DFT results

With PET-MAD-S 1.6 (machine-learned potential), we obtain for orthorhombic Ta3W (space group Cmmm, #65) an atomic volume of 17 Å^3/atom.
With LDA, we obtain for Zr3NiSi4 (space group Pm) an electronic density of states near the Fermi level (within about 0.2 eV) of 0.504 states/eV per atom.
Calculations on orthorhombic ordered Hf0.25Ti0.75Si (space group Pmmm, #47) with PET-OMat-S (machine-learned potential) yield an atomic volume of 15 Å^3/atom.
With PBEsol, we obtain for hexagonal InAl3C3 (space group P-6m2, #187) (+0.75% uniaxial strain along [1-100]) an electronic density of states near the Fermi level (within about 0.2 eV) of 0.267 states/eV per atom, a total energy per atom referenced to zero strain of 0.312 meV/atom and a longitudinal stress in uniaxial tension (+) or compression (−) of 1.023 GPa.
With revPBE, we obtain for trigonal Rb4PtPdC4 (space group P-3m1, #164) (remark: without LO-TO splitting) a highest-frequency Γ mode without LO–TO splitting of 1798 1/cm.
With PBE, we obtain for β-silicon nitride (+1.2% uniaxial strain along [1-100]) a frequency of the lowest Γ-point optical mode (negative values denote imaginary frequencies) of 176.8 1/cm, a relative permittivity εr (electronic contribution, averaged over directions) of 4.282 and a direction-averaged n(0) of 2.069. In the lab, unstrained Si3N4 (P63/m) shows an electronic permittivity of 4. In the lab, unstrained Si3N4 (β, P63/m) shows a refractive index of 2.05 (at 589 nm, in the basal plane).
Calculations on orthorhombic perovskite strontium zirconate (space group Pnma, #62) (-1.5% uniaxial strain along [010]) with rev-vdW-DF2 yield a calculated minimum direct band gap of 3.744 eV.
Calculations on trigonal K2Sr2Si2O7 (space group P-3, #147) with PBE (remark: doubtful) yield a mh* (harmonic average over directions) of 4.956 m_e.